- K2PdBr3Cl in Amm2: SevenNet-l3i5 (machine-learned potential) average volume per atom 35 A^3/atom
- Pt3IrSi4 in Cm, -1% uniaxial strain along [001]: r2SCAN average volume per atom 15 A^3/atom
- niobium monocarbide in P3m1: PET-OMat-S (machine-learned potential) average volume per atom 14 A^3/atom [measured: NbC (Fm-3m): volume = 11.16 Å³/atom (diffraction)]
- TlGaSb2 in P-4m2: PBEsol average volume per atom 32 A^3/atom
- orthorhombic BaI2 in Pnma: PET-OMAD-S (machine-learned potential) average volume per atom 41 A^3/atom [measured: volume = 42.18 Å³/atom (diffraction)]
- Mg2CdZnO4 in Pm: PBEsol average volume per atom 13 A^3/atom
- Cd5SeTe4 in I-4, +3% uniaxial strain along [110]: LDA average volume per atom 32 A^3/atom
- LaYSc2O6 in P-3m1, +1.5% biaxial strain in the (0001) plane: PET-OMat-S (machine-learned potential) average volume per atom 15 A^3/atom